Simulation summary

WVO₄ in #12 by r²SCAN+U -> shear modulus 50 GPa, Young's modulus 137 GPa
Ni3InSnSe2 in R-3m by DFT (PBEsol) -> shear modulus 39 GPa, Young's modulus 102 GPa
RbBe₂BO₃F₂ in #155 by r²SCAN+rVV10 -> shear modulus 40 GPa, Young's modulus 98 GPa
Sb3Te2 in R-3m by r²SCAN+rVV10 -> shear modulus 5 GPa, Young's modulus 15 GPa
Al₂Ni₆B in #225 by DFT (r2SCAN) -> shear modulus 66 GPa, Young's modulus 178 GPa
Ca4CdIn3 in I4/mmm by DFT (r2SCAN) -> shear modulus 23 GPa, Young's modulus 58 GPa
Ti₄Fe₆O₁₅ in #2 by r²SCAN+U -> shear modulus 71 GPa, Young's modulus 189 GPa
Co3P in I-4 by DFT (r2SCAN) -> shear modulus 77 GPa, Young's modulus 206 GPa
In₃AgSb₂Te₂ in #115 by r²SCAN+rVV10 -> shear modulus 17 GPa, Young's modulus 46 GPa
Y₂CTe in #194 by DFT (r2SCAN) -> shear modulus 62 GPa, Young's modulus 151 GPa
rock-salt NiO by DFT (r2SCAN) -> shear modulus 101 GPa, Young's modulus 262 GPa [experiment: shear modulus = 84 GPa (298 K, fully dense), Young's modulus = 231.9 GPa (single crystal, 298 K)]
åkermanite-type CoBa₂Ge₂O₇ by r²SCAN+U -> shear modulus 34 GPa, Young's modulus 89 GPa
CaNiAs2O7 in P-1 by r²SCAN+U -> shear modulus 45 GPa, Young's modulus 114 GPa
Zn₂AgCu in #225 by DFT (r2SCAN) -> shear modulus 25 GPa, Young's modulus 69 GPa
hexagonal MnNiGe in P63/mmc by DFT (r2SCAN) -> shear modulus 67 GPa, Young's modulus 173 GPa
ZrMn2 in P63/mmc by DFT (r2SCAN) -> shear modulus 80 GPa, Young's modulus 182 GPa
Ga₆La₄O₁₅ in #46 by DFT (r2SCAN) -> shear modulus 51 GPa, Young's modulus 135 GPa
HgY₄Te₃ in #65 by r²SCAN+rVV10 -> shear modulus 33 GPa, Young's modulus 84 GPa
MgSc₂O in #194 by DFT (r2SCAN) -> shear modulus 46 GPa, Young's modulus 117 GPa
NiSb2 in Pnnm by DFT (r2SCAN) -> shear modulus 49 GPa, Young's modulus 126 GPa
Pb₃B₂O₆ in #12 by r²SCAN+rVV10 -> shear modulus 17 GPa, Young's modulus 44 GPa
GeV2O6 in P42/mnm by r²SCAN+U -> shear modulus 141 GPa, Young's modulus 358 GPa
InCuTi₂ in #139 by DFT (r2SCAN) -> shear modulus 57 GPa, Young's modulus 148 GPa
Ga₂Ni₂Y in #129 by r²SCAN+rVV10 -> shear modulus 36 GPa, Young's modulus 98 GPa
normal spinel Ga₂MnO₄ by DFT (r2SCAN) -> shear modulus 69 GPa, Young's modulus 183 GPa
Sc4As3S in Cmmm by DFT (r2SCAN) -> shear modulus 66 GPa, Young's modulus 160 GPa
MgHf3N4 in Pm-3m by DFT (PBEsol) -> shear modulus 189 GPa, Young's modulus 456 GPa
Sb₂SeBr in #166 by r²SCAN+rVV10 -> shear modulus 13 GPa, Young's modulus 33 GPa
Zn4O3S in R3m by DFT (r2SCAN) -> shear modulus 38 GPa, Young's modulus 103 GPa
SiSe in #14 by r²SCAN+rVV10 -> shear modulus 19 GPa, Young's modulus 46 GPa
Ca₃Na₅Sb₂O₁₀ in #1 by r²SCAN+U -> shear modulus 50 GPa, Young's modulus 124 GPa
ordered Sc₃.₅In₁.₅N in #139 by DFT (r2SCAN) -> shear modulus 49 GPa, Young's modulus 126 GPa